Calculated properties

| compound | symmetry | system | functional | remark | result | experiment |
|---|---|---|---|---|---|---|
| BaCaOsO6 | P3 | - | MS0 | - | formation energy -1.95 eV/atom | - |
| CdZn2SSe2 | Cm | +3% uniaxial deformation along [100] | PET-OMAD-S (machine-learned potential) | - | energy relative to the unstrained cell 5.330 meV/atom; uniaxial stress, positive in tension 2.476 GPa | - |
| IrPt2Ag | Pmmm | - | PBEsol | without LO-TO splitting | highest zone-center phonon frequency 195 cm-1 | - |
| LiAgS | F-43m | fixed LiAgSe cell | HSEsol | - | calculated band gap 1.37 eV | - |
| tetragonal silver gallium sulfide | - | +3% (110) biaxial strain, out-of-plane dimension fixed | r²SCAN | - | lowest optical phonon at the zone centre (negative if imaginary) 37.39 cm⁻¹ | - |
| Ag5Cu3 | P4/mmm | +1.5% uniaxial strain along [110] | LDA | - | density of states within about 0.2 eV of the Fermi level 0.280 states/eV per atom | - |
| CsO2Cl | Cmcm | - | r²SCAN+D4 | - | lowest optical phonon at the zone centre (negative if imaginary) 25.71 cm⁻¹; mean electronic relative permittivity 2.541; long-wavelength refractive index (mean over directions) 1.594 | - |
| Y3RuAu2 | P4/mmm | - | vdW-DF3-opt2 | - | density of states within about 0.2 eV of the Fermi level 0.621 states/eV per atom | - |
| Hf3S5Te | R3 | - | HSE06+D3 | - | density 6.189 g/cm³; mean distance to the nearest neighbour 2.566 Å; lattice constant a 6.348 Å; lattice constant c 18.99 Å; mean distance from S to its 3 nearest neighbours 2.532 Å | - |
| CsSnH | Ama2 | - | AM05 | - | mean electron effective mass 0.27 m_e | - |
| Hf2PtS5Se | P3m1 | +2% uniaxial deformation along [1-100] | DD-RSH-CAM | - | calculated smallest direct gap 2.105 eV | - |
| Ga5N2Sb3 | Imm2 | - | PET-OMAD-S (machine-learned potential) | - | volume 18.6 Å³/atom | - |
| Heusler Co2MnTi | - | - | PBEsol | - | formation energy -0.27 eV/atom | - |
| ScHf3Zr2 | P-62m | - | r²SCAN | - | formation energy -0.01 eV/atom | - |
| Sb2S2Se | R-3m | pressurized to 3 GPa | optPBE-vdW | - | volume 24.6 Å³/atom | - |
| Ti6SnSb2 | P-62m | - | SevenNet-l3i5 (machine-learned potential) | doubtful: it relaxed to a cell whose proportions differ from the given one's by over 8% | formation energy -0.38 eV/atom | - |
| Na2MnI5Br | I4mm | - | r²SCAN | - | net magnetic moment 0.34 μB/atom | - |
| NbAl | P63/mmc | - | r²SCAN | - | resistivity times mean free path, ρλ (in the basal plane) 8.689 10⁻¹⁶ Ω m²; resistivity times mean free path, ρλ (along c) 20.45 10⁻¹⁶ Ω m² | - |
| Ca2OTe | P4/nmm | - | GW (G₀W₀@HSE06) | - | calculated band gap 3.56 eV | - |
| Ta2Pd | I4/mmm | - | N12 | doubtful: the cell is unstable against strain in DFT | elastic constant C11 315.0 GPa; elastic constant C12 155.5 GPa; elastic constant C13 158.5 GPa; elastic constant C33 335.4 GPa; elastic constant C44 84.74 GPa | - |
| AgAl3 | Pmmn | - | r²SCAN | - | volume 16.2 Å³/atom | - |
| In2AsN | P4/mmm | pressurized to 2 GPa | r²SCAN | without LO-TO splitting | highest zone-center phonon frequency 270 cm-1 | - |
| Ti3PtS3Se5 | P3m1 | - | r²SCAN+rVV10 | - | density 5.436 g/cm³; mean distance to the nearest neighbour 2.479 Å; lattice constant a 3.535 Å; lattice constant c 23.41 Å; mean distance from the Ti site to its 6 nearest neighbours 2.515 Å | - |
| Y2HfAs3 | P-3m1 | - | PBEsol | - | phonon-limited resistivity at 300 K 24.6 μΩ cm | - |
| Cd3Mg2Se2Te3 | R3m | - | PBEsol | - | hole mass (harmonic mean over directions) 0.274 m_e | - |
| MgMoCl6 | R-3 | - | PBEsol | - | transverse speed of sound in a polycrystal 2.539 km/s; elastic Debye temperature 297.5 K | - |
| geikielite (MgTiO3) | R-3 | +1% biaxial strain in the (11-20) plane | rigid-ion Morse (force field) | - | energy relative to the unstrained cell 1.980 meV/atom; mean in-plane stress, positive in tension 2.959 GPa | - |
| Ba3Al2 | P-3m1 | fixed Ba3Mg2 cell | r²SCAN | - | mean distance to the nearest neighbour 3.592 Å; mean distance from the Al site to its 11 nearest neighbours 3.883 Å | - |
| cubic calcium ferrate(IV) | Pm-3m | fixed SrFeO3 cell | r²SCAN | - | density of states within about 0.2 eV of the Fermi level 0.160 states/eV per atom; spin polarisation near the Fermi level 17.90 %; largest spin moment on one atom 3.314 μB | CaFeO3 (Pnma): ordered moment = 3.5 μB (for Fe, the larger of two Fe moments, in a spiral model, at 15 K, by neutron diffraction, on a powder) |
| Al4NP2Sb | P3m1 | fixed Ga4NP2Sb cell | r²SCAN+SOC | - | calculated band gap 0.00 eV | - |
| Cd2Zn2S3Se | P3m1 | - | MS1 | - | mean electron effective mass 0.16 m_e | - |
| InSbGeTe4 | R3m | +2% isotropic strain within the (0001) plane | rVV10 | without LO-TO splitting | highest zone-center phonon frequency 150 cm-1 | - |